{"formula": "LiAg", "sg": "P-6m2", "lab value": "LiAg (Pm-3m): volume = 15.90 Å³/atom (diffraction)", "xc": "PET-MAD-S 1.6 (machine-learned potential)", "volume [Å³ per atom]": 16}